compound & symmetry & case & functional & remark & result & experimental value \\
\hline
Al0.67Sc0.33N:Mg,Hf (8.33 and 8.33 cat%, respectively), layered hexagonal structure with the layers fixed flat & - & fully relaxed Al24Sc16Hf4Mg4N48 supercell, one special quasi-random structure & DFT-PBEsol & not checked against measurements & a-axis lattice parameter 3.491 Å; c-axis length 4.340 Å & - \\
polar orthorhombic (Pca21) HfO2 with Sc on 6.25% of the cation sites, compensating vacancies on 1.56% of the O sites and uncompensated vacancies on 3.12% of the O sites & - & stress-free, one quasi-random Hf30Sc2O61 cell & DFT-PBEsol & not checked against measurements & a-axis lattice parameter 5.219 Å; lattice constant b 5.012 Å; c-axis length 5.037 Å & - \\
zinc blende Al0.75Sc0.25N with Lu on 8.33% of the cation sites & - & stress-free, one quasi-random Al32Sc12Lu4N48 cell & DFT-PBEsol & not checked against measurements & a-axis lattice parameter 4.551 Å & - \\
Al-doped rutile TiO2 with 2 Al replacing Ti and 1 O vacancy per 8 formula units & - & pseudomorphic (110) film on SnO2, lowest-energy arrangement identified, space group P1, parent rutile axes, a ≤ b & DFT (LDA) & not checked against measurements & cell length a 4.444 Å; lattice parameter b 4.552 Å; cell length c 3.192 Å; V/f.u. 32.20 Å³; max(abs(α − 90°), abs(β − 90°), abs(γ − 90°)) 4.1 deg & - \\
Ti-site-substituted SrTiO3 in the perovskite structure (1 Hf per 4 f.u.) & - & (001)-oriented film under -1% biaxial strain, space group P4, pseudocubic setting with a ≤ b & r²SCAN+rVV10 & not checked against measurements; functionals give different space groups; for one orientation of the dopants & cell length a 3.906 Å; lattice parameter b 3.906 Å; cell length c 4.003 Å; V/f.u. 61.08 Å³; mean bridging-anion bond angle between neighbouring octahedra 169.8 deg & - \\
polar orthorhombic (Pca21) Hf0.5Zr0.5O2 with Al on 6.25% of the cation sites, compensating vacancies on 1.56% of the O sites and uncompensated vacancies on 1.56% of the O sites & - & stress-free, one quasi-random Hf15Zr15Al2O62 cell & DFT (LDA) & not checked against measurements & a-axis lattice parameter 5.172 Å; lattice constant b 4.971 Å; c-axis length 4.991 Å & - \\
wurtzite-type Al0.83Sc0.17N with gadolinium substituted on 2.08% of the cation sites & - & fully relaxed Al39Sc8GdN48 supercell, one special quasi-random structure & r²SCAN+rVV10 & not checked against measurements & a-axis lattice parameter 3.192 Å; c-axis length 5.027 Å & - \\
polar orthorhombic ZrO2 (space group Pca2_1) with 6.25% of the cations replaced by Sc and 3.12% of the anions replaced by F & - & fully relaxed Zr30Sc2O62F2 supercell, one special quasi-random structure & DFT (LDA) & not checked against measurements & a-axis lattice parameter 5.209 Å; lattice constant b 5.013 Å; c-axis length 5.034 Å & - \\
polar orthorhombic (Pca21) HfO2 with Pb on 6.25% of the cation sites and compensating vacancies on 3.12% of the O sites & - & stress-free, one quasi-random Hf30Pb2O62 cell & DFT (LDA) & not checked against measurements & a-axis lattice parameter 5.211 Å; lattice constant b 4.967 Å; c-axis length 5.032 Å & - \\
perovskite SrTiO3 with 1 Zr for Ti in 4 formula units & - & stress-free, space group P1, pseudocubic axes a ≤ b ≤ c & DFT-PBEsol & not checked against measurements & cell length a 3.925 Å; lattice parameter b 3.931 Å; cell length c 3.986 Å; V/f.u. 61.50 Å³; mean bridging-anion bond angle between neighbouring octahedra 165.9 deg; max(abs(α − 90°), abs(β − 90°), abs(γ − 90°)) 0.1 deg & - \\
wurtzite AlN with Ca on 16.7% of the cation sites and Si on 16.7% of the cation sites & - & (0001) film at -2% biaxial strain, one quasi-random Al32Ca8Si8N48 cell & DFT-r2SCAN & not checked against measurements & a-axis lattice parameter 3.122 Å; c-axis length 5.154 Å & - \\
AlN with 8.33% cation-site Sc doping in the layered-hexagonal (h-BN-type) phase, layers held planar & - & on a wurtzite-phase (0001) template at -3% epitaxial strain, single quasirandom Al44Sc4N48 supercell & DFT-PBEsol & not checked against measurements & a-axis lattice parameter 3.056 Å; c-axis length 4.584 Å & - \\
vasilite (Pd16S7) & - & - & DFT-r2SCAN & - & a-axis length 8.987 Å & a = 8.93 Å (cubic, nominal Pd2.2S, X-ray powder diffraction) \\
magnesium- and zirconium-codoped wurtzite Al0.75Sc0.25N, with 8.33% and 8.33% of cation sites occupied, respectively & - & fully relaxed Al28Sc12Zr4Mg4N48 supercell, one special quasi-random structure & DFT-HSE06 & not checked against measurements & a-axis lattice parameter 3.303 Å; c-axis length 4.992 Å & - \\
rock salt ZnO with uncompensated vacancies on 2.08% of the O sites & - & unstrained Zn48O47 supercell & r²SCAN+rVV10 & not checked against measurements & a-axis lattice parameter 4.252 Å & - \\
HgMg2 & Pnma & c > a > b & DFT-r2SCAN & - & a-axis length 6.166 Å; lattice parameter b 4.629 Å; unit cell dimension c 8.777 Å & a = 6.219, b = 4.617, c = 8.799 Å (diffraction, on the paper's own axes) \\
bulk bcc Nb & - & stress-free & r²SCAN+rVV10 & not checked against measurements & lattice constant a 3.295 Å & - \\
wurtzite-type Al0.83Sc0.17N with lutetium substituted on 16.7% of the cation sites & - & fully relaxed Al32Sc8Lu8N48 supercell, one special quasi-random structure & DFT-r2SCAN & not checked against measurements & a-axis lattice parameter 3.291 Å; c-axis length 5.069 Å & - \\
SiC & P63mc & 4H & DFT-r2SCAN & - & a-axis length 3.076 Å; unit cell dimension c 10.073 Å & - \\
layered hexagonal (held flat) GaN with Sc on 12.5% of the cation sites & - & stress-free, one quasi-random Ga42Sc6N48 cell & DFT-r2SCAN & - & a-axis lattice parameter 3.359 Å; c-axis length 4.667 Å & - \\
ZnO with 41.7% cation-site Mg doping in the layered-hexagonal (h-BN-type) phase, layers held planar & - & fully relaxed Zn28Mg20O48 supercell, one special quasi-random structure & DFT-r2SCAN & not checked against measurements & a-axis lattice parameter 3.454 Å; c-axis length 4.323 Å & - \\
PtGe2 & Pnnm & c < a < b setting & DFT-r2SCAN & - & a-axis length 5.761 Å; lattice parameter b 6.227 Å; unit cell dimension c 2.964 Å & a = 5.779, b = 6.197, c = 2.914 Å (diffraction, on the paper's own axes) \\
Al0.67Sc0.33N with 2.08% cation-site B doping in the layered-hexagonal (h-BN-type) phase, layers held planar & - & fully relaxed Al31Sc16BN48 supercell, one special quasi-random structure & DFT (LDA) & not checked against measurements & a-axis lattice parameter 3.386 Å; c-axis length 4.261 Å & - \\
polar o-Hf0.5Zr0.5O2 with 12.5% of the cations replaced by Ti & - & (111) film, 0% biaxial strain, one Hf14Zr14Ti4O64 SQS & DFT-PBEsol & not checked against measurements & a-axis lattice parameter 5.230 Å; lattice constant b 4.986 Å; c-axis length 5.029 Å & - \\
TaRuB & Pmma & axes b < c < a & DFT-r2SCAN & - & a-axis length 10.821 Å; lattice parameter b 3.182 Å; unit cell dimension c 6.321 Å & - \\
GaN:Sr,Ti (12.5 and 12.5 cat%, respectively), layered hexagonal structure with the layers fixed flat & - & fully relaxed Ga36Sr6Ti6N48 supercell, one special quasi-random structure & DFT-PBEsol & not checked against measurements & a-axis lattice parameter 3.446 Å; c-axis length 4.717 Å & - \\
magnesium- and hafnium-codoped wurtzite GaN, with 12.5% and 12.5% of cation sites occupied, respectively & - & fully relaxed Ga36Mg6Hf6N48 supercell, one special quasi-random structure & DFT-PBEsol & not checked against measurements & a-axis lattice parameter 3.260 Å; c-axis length 5.205 Å & - \\
Lu-substituted GaN in the zinc blende structure, with a Lu cation site fraction of 41.7% & - & fully relaxed Ga28Lu20N48 supercell, one special quasi-random structure & DFT-PBEsol & not checked against measurements & a-axis lattice parameter 4.741 Å & - \\
layered hexagonal (held flat) GaN with Sr on 8.33% of the cation sites and Sn on 8.33% of the cation sites & - & stress-free, one quasi-random Ga40Sr4Sn4N48 cell & DFT-PBEsol & not checked against measurements & a-axis lattice parameter 3.425 Å; c-axis length 4.747 Å & - \\
rutile (110) TiO2/SiO2 SL & - & 1 and 3 cation planes in turn, stress-free, space group Pmc21, the ideal rutile cell's axes a ≤ b & DFT (LDA) & not checked against measurements & cell length a 4.284 Å; lattice parameter b 4.284 Å; cell length c 2.728 Å; V/f.u. 25.04 Å³ & - \\
RP-phase Sr2HfO4 & - & epitaxial (001) film at 0% misfit strain, P42/ncm symmetry, axes referred to the undistorted Ruddlesden-Popper cell, a ≤ b & DFT (LDA) & not checked against measurements & cell length a 4.077 Å; lattice parameter b 4.077 Å; cell length c 12.314 Å; V/f.u. 102.35 Å³; mean bridging-anion bond angle between neighbouring octahedra 169.8 deg & - \\
Pca2_1 HfO2:(La,Al) with 6.25% La and 6.25% Al on the cation sublattice and 3.12% charge-compensating V_O on the O sublattice & - & fully relaxed Hf28La2Al2O62 supercell, one special quasi-random structure & DFT-PBEsol & not checked against measurements; the polar phase is strongly distorted & a-axis lattice parameter 5.241 Å; lattice constant b 5.039 Å; c-axis length 5.081 Å & - \\